{"compound": "α-V2O5", "space_group": "Pmmn, #59", "method": "r2SCAN meta-GGA", "remark": "doubtful", "lattice constant c [Å]": 4.371, "lab value": "a = 3.564, b = 11.512, c = 4.368 Å (292 K, diffraction, on the paper's own axes)"}
{"compound": "Ti4NbN5", "space_group": "Fmmm, #69", "method": "r2SCAN meta-GGA", "lattice constant c [Å]": 21.38, "density [g/cm³]": 6.005, "mean distance to the nearest neighbour [Å]": 2.111, "mean distance from Nb to its 6 nearest neighbours [Å]": 2.158}
{"compound": "β-GaSe", "space_group": "P63/mmc", "system": "Pd substituting for Ga, 1 in 16", "method": "r2SCAN+D3(BJ)", "remark": "doubtful", "lattice constant c [Å]": 15.87}
{"compound": "Ni2PdSn4", "space_group": "C2/m, #12", "method": "r2SCAN meta-GGA", "lattice constant c [Å]": 9.244, "density [g/cm³]": 8.691, "mean distance to the nearest neighbour [Å]": 2.618, "mean distance from Pd to its 8 nearest neighbours [Å]": 2.739}
{"compound": "HfPdTe4", "space_group": "P-3m1, #164", "system": "substitutional phosphorus impurity at the tellurium site (next to 3 Pd), substituted fraction x = 1/16", "method": "r2SCAN+rVV10", "remark": "doubtful", "lattice constant c [Å]": 12.13}
{"compound": "ferroelectric LiTaO3", "space_group": "R3c, #161", "system": "substitutional selenium impurity at the lithium site, substituted fraction x = 1/8", "method": "r2SCAN meta-GGA", "remark": "doubtful", "lattice constant c [Å]": 13.70}
{"compound": "PtBi2Se", "space_group": "R-3m, #166", "system": "substitutional tellurium impurity at the selenium site, substituted fraction x = 1/7", "method": "r2SCAN meta-GGA", "remark": "doubtful", "lattice constant c [Å]": 21.48}
{"compound": "δ-WN", "space_group": "P-6m2", "system": "Y substituting for W, 1 in 18", "method": "r2SCAN meta-GGA", "remark": "doubtful: the cells may differ in a second way, such as a distortion that only some of them made, so their differences needn't come from the stated change", "lattice constant c [Å]": 2.930, "change in volume per atom [%]": 2.495}
{"compound": "Sn2TiO4", "space_group": "P42/mbc, #135", "system": "substitutional tantalum impurity at the tin site, substituted fraction x = 1/8", "method": "r2SCAN meta-GGA", "lattice constant c [Å]": 5.936, "mean distance from the doped site to its 3 nearest neighbours [Å]": 1.874, "change in volume per atom [%]": -3.557}
{"compound": "Zr2Pt2SSe7", "space_group": "P3m1", "system": "Bi substituting for Se (site 3 of 7), 1 in 21", "method": "r2SCAN+D3(BJ)", "remark": "doubtful", "lattice constant c [Å]": 22.76}
{"compound": "YbCr2Si2", "space_group": "I4/mmm, #139", "method": "DFT (PBEsol)", "lattice constant c [Å]": 10.83}
{"compound": "spinel GeCu2O4", "space_group": "I41/amd", "system": "Ga substituting for Ge, 1 in 4", "method": "r2SCAN meta-GGA", "remark": "doubtful: two programs disagree under PBEsol", "lattice constant c [Å]": 9.831}
{"compound": "scheelite LaNbO4", "system": "substitutional hafnium impurity at the niobium site, 25% Hf-doped", "method": "r2SCAN meta-GGA", "remark": "doubtful: two programs disagree under PBEsol", "lattice constant c [Å]": 11.54, "mean distance from the doped site to its 4 nearest neighbours [Å]": 1.980, "change in volume per atom [%]": 0.194}
{"compound": "YNi4InAl2", "space_group": "C2/m, #12", "method": "DFT (PBEsol)", "lattice constant c [Å]": 8.827, "density [g/cm³]": 6.698, "mean distance to the nearest neighbour [Å]": 2.484, "mean distance from In to its 8 nearest neighbours [Å]": 2.667}
{"compound": "alpha-cristobalite SiO2", "system": "substitutional carbon impurity at the oxygen site, 12.5% C-doped", "method": "HSE06 hybrid DFT", "lattice constant c [Å]": 7.298, "mean distance from the doped site to its 2 nearest neighbours [Å]": 1.809, "change in volume per atom [%]": 8.418}
{"compound": "MgNi3", "space_group": "P-4m2, #115", "system": "substitutional palladium impurity at the nickel site (12-fold site), 11.1% Pd-doped", "method": "r2SCAN meta-GGA", "lattice constant c [Å]": 6.728, "mean distance from the doped site to its 12 nearest neighbours [Å]": 2.621, "change in volume per atom [%]": 4.674}